## rock-salt InSb
MACE-MPA-0 (machine-learned potential) results
v$_{L}$ (polycrystal): 3.194 km/s
S-wave velocity of the polycrystalline material: 1.623 km/s
Debye temperature (elastic): 177.1 K
measured: InSb (F-43m): longitudinal speed of sound 3.8 km/s, transverse speed of sound 1.91 km/s (293 K), Debye temperature 205 K (from elastic constants, ultrasonic elastic constants at low temperature)

## Cu
PBEsol results
remark: doubtful
v$_{L}$ (polycrystal): 5.237 km/s
S-wave velocity of the polycrystalline material: 2.570 km/s
Debye temperature (elastic): 383.7 K
measured: longitudinal speed of sound 4560 m/s, transverse speed of sound 2.325 km/s (293 K), Debye temperature 315 K (3-layer polytype, calorimetric, fitted where Cm = half of 3R)

## rock-salt KCl (space group Fm-3m)
PET-OMat-S (machine-learned potential) results
v$_{L}$ (polycrystal): 3.990 km/s
S-wave velocity of the polycrystalline material: 2.223 km/s
Debye temperature (elastic): 230.8 K
measured: longitudinal speed of sound 3.945 km/s (rock salt, 295 K, Hill average from single-crystal elastic constants, ultrasonic pulse), transverse speed of sound 2.183 km/s (rock salt, single crystal, 297 K, Hill average of single-crystal elastic constants, resonance), Debye temperature 235 K (calorimetric, limit T to 0 K)

## beta-PbLi (space group No. 221)
CHGNet 0.3.0 (machine-learned potential) results
v$_{L}$ (polycrystal): 2.175 km/s
S-wave velocity of the polycrystalline material: 0.729 km/s
Debye temperature (elastic): 87.42 K

## L12 Ni$_{3}$Pt
SevenNet-l3i5 (machine-learned potential) results
v$_{L}$ (polycrystal): 4.981 km/s
S-wave velocity of the polycrystalline material: 2.458 km/s
Debye temperature (elastic): 357.4 K

## CuAu-ordered GaInSb$_{2}$ (space group No. 115)
PBE results
remark: doubtful: the run may have ended in a false, metastable or unconverged electronic or spin state
v$_{L}$ (polycrystal): 3.586 km/s
S-wave velocity of the polycrystalline material: 2.002 km/s
Debye temperature (elastic): 206.4 K

## Ti$_{2}$MgSrO$_{6}$ (space group No. 225)
MACE-MPA-0 (machine-learned potential) results
v$_{L}$ (polycrystal): 8.505 km/s
S-wave velocity of the polycrystalline material: 4.741 km/s
Debye temperature (elastic): 689.8 K

## WAgO$_{3}$ (space group No. 221)
PBEsol results
v$_{L}$ (polycrystal): 5.818 km/s
S-wave velocity of the polycrystalline material: 2.505 km/s
Debye temperature (elastic): 369.9 K

## Al4P3As (space group Amm2)
r2SCAN results
v$_{L}$ (polycrystal): 7.518 km/s
S-wave velocity of the polycrystalline material: 4.291 km/s
Debye temperature (elastic): 513.7 K

## B2 AlNi, fixed IrAl cell
CHGNet 0.3.0 (machine-learned potential) results
v$_{L}$ (polycrystal): 4.910 km/s
S-wave velocity of the polycrystalline material: 2.335 km/s
Debye temperature (elastic): 326.6 K

## AlRu$_{2}$W (space group No. 225)
MACE-MPA-0 (machine-learned potential) results
v$_{L}$ (polycrystal): 5.855 km/s
S-wave velocity of the polycrystalline material: 2.648 km/s
Debye temperature (elastic): 366.8 K

## hexagonal diamond Si (space group P63/mmc)
LDA results
v$_{L}$ (polycrystal): 8.630 km/s
S-wave velocity of the polycrystalline material: 5.088 km/s
Debye temperature (elastic): 619.1 K
measured: Si (Fd-3m): longitudinal speed of sound 8.99 km/s (single crystal), transverse speed of sound 5.32 km/s (298 K, quasi-isotropic), Debye temperature 645 K (compiled low-temperature limit)